[BEEF-vdW] tetragonal Al1 Re2 (I4/mmm): V/N = 14.5 Å^3/atom
[an optimally tuned hybrid with spin-orbit coupling] antifluorite Na2Se (Fm-3m), structure from r2SCAN with the rVV10 vdW correction: computed direct band gap = 4.36 eV
[BLYP] fluorite-type AuIn2: isotropic shear modulus = 11.7 GPa, polycrystalline elastic modulus E = 31.3 GPa, isotropic transverse contraction ratio = 0.340, elastic stiffness c11 = 48.3 GPa, elastic stiffness c12 = 24.8 GPa, elastic stiffness c13 = 24.8 GPa
[HSEsol] KV2O4(IO3)3 (Ima2): V/N = 14.5 Å^3/atom [measured: volume 15.30 Å³/atom (293 K, diffraction)]
[HSE06] YSAG (Y3Sc2Al3O12), r²SCAN-relaxed geometry: computed energy gap = 6.11 eV [measured: band gap 6.0 eV (garnet, 298 K)]
[r2SCAN+D4] zincblende AlP (F-43m): unit cell dimension a = 5.463 Å [measured: a = 5.42 Å (zinc blende)]
[AM05] K2Sn2S5 (C2/c): unit cell dimension a = 11.118 Å, cell parameter along the b axis = 7.953 Å, lattice parameter c = 11.595 Å, unit cell parameter beta = 108.11 degrees
[PBE+D3] monoclinic Ni3 Sn4 (C2/m): bulk modulus B0 = 109 GPa
[revPBE] monoclinic In6 S7 (P2_1/m): unit cell dimension a = 9.359 Å, cell parameter along the b axis = 3.979 Å, lattice parameter c = 17.931 Å, unit cell parameter beta = 102.49 degrees [measured: a = 9.09, b = 3.887 Å (crystal structure determination, on the paper's own axes)]
[HSE06+D3] monoclinic Cu2GeS3 (Cc): Debye temperature TD = 357 K [measured: Debye temperature 254 K (300 K)]
[PBE] B2 RuGa (Pm-3m): magnetization M = 0.00 μ_B/atom
[PBEsol] monoclinic Cl4 Se1 (C2/c): unit cell dimension a = 17.227 Å, cell parameter along the b axis = 9.876 Å, lattice parameter c = 15.657 Å, unit cell parameter beta = 114.96 degrees
[r2SCANh] rutile GeO2: V/N = 9.2 Å^3/atom [measured: volume 9.26 Å³/atom (diffraction)]
[LAK] orthorhombic P1 Rb1 Se6 (Pca2_1): unit cell dimension a = 12.021 Å, cell parameter along the b axis = 7.001 Å, lattice parameter c = 11.978 Å [measured: a = 11.776, b = 6.858, c = 11.46 Å (293 K, diffraction, on the paper's own axes)]
[r2SCAN] C15 YIr2 (Fd-3m): V/N = 17.9 Å^3/atom [measured: volume 17.58 Å³/atom (diffraction)]
[OFR2] fcc Ca: isotropic shear modulus = 9.73 GPa, polycrystalline elastic modulus E = 25.0 GPa, isotropic transverse contraction ratio = 0.282, elastic stiffness c11 = 24.4 GPa, elastic stiffness c12 = 16.5 GPa, elastic stiffness c13 = 16.5 GPa [measured: shear modulus 7.5 GPa (fcc), Young's modulus 20 GPa (fcc), Poisson's ratio 0.305 (fcc (A1), 348 K), C11 22.8 GPa (single crystal), C12 18.2 GPa]
[LDA] β-LiAl (Fd-3m): formation energy from the elements = -0.20 eV atom⁻¹ [measured: formation enthalpy -13 kcal/mol (298 K)]
[PBE] BiMnO3 (C2/c): V/N = 12.5 Å^3/atom
[r2SCANh] L21-Ni2TiAl: local spin moment on Ni = 0.21 μB
[B3LYP] orthorhombic Cs2 Hg1 Se2 (Pbam): unit cell dimension a = 8.633 Å, cell parameter along the b axis = 10.786 Å, lattice parameter c = 4.954 Å [measured: a = 8.185, b = 10.33, c = 4.711 Å (single crystal, 100 K, single-crystal X-ray diffraction, on the paper's own axes)]
[HSE06] tetragonal B4 Tb1 (P4/mbm): V/N = 10.1 Å^3/atom [measured: volume 10.25 Å³/atom (diffraction)]
[AM05] orthorhombic Cs1 Gd1 Te3 Zn1 (Cmcm): local spin moment on Gd = 6.89 μB
[r2SCANh] pyrite-type NiSe2: unit cell dimension a = 6.073 Å [measured: a = 5.96 Å (powder)]
[rVV10] orthorhombic B2 Bi2 O7 Zn1 (Pba2): formation energy from the elements = -1.93 eV atom⁻¹